Calculated properties

We ran r2SCAN meta-GGA on CuAgAl in P2/m and found that its bulk modulus is 121 GPa. We ran r2SCAN meta-GGA on Cs3W2Si2N8 in P-4m2 (remark: the magnetic order is undecided) and found that its maximum magnetic moment on an individual atom is 0.12 μ_B, its J_s is 0.04 T and its modulus of the electron spin polarization P(E_F) is 36 %. We ran r2SCAN meta-GGA on Ta48Ge15Se in P1 and found that its shear modulus G is 81 GPa and its modulus of elasticity is 217 GPa. We ran derived from HSE06, and from the study of self-trapping (r2SCAN, with the carrier's self-interaction removed), with any spin-orbit correction on SrCaBiTaO6 in R3 and found that its calculated bandgap with any SOC correction, minus the depth of the hole polaron level is 3.02 eV. When CaUSb2 in R-3m is calculated with r2SCAN meta-GGA, the bulk modulus is 50 GPa. We ran r2SCAN+rVV10 on VO2Br in P21/m and found that its bulk modulus is 27 GPa. When Pd2Cu3Hg2 in Cmcm is calculated with r2SCAN meta-GGA, the formation enthalpy is -0.09 eV per atom. We ran r2SCAN+rVV10 on GeO2 in Pbca and found that its average volume per atom is 9.6 A^3/atom. When GeO2 (P42/mnm) is measured, the volume is 9.23 Å³/atom (diffraction).